PET-OMAD-S (machine-learned potential) run on Na2PtO2 [Immm] finished: volume = 13.6 Å³/atom [experiment: volume = 13.71 Å³/atom (diffraction)]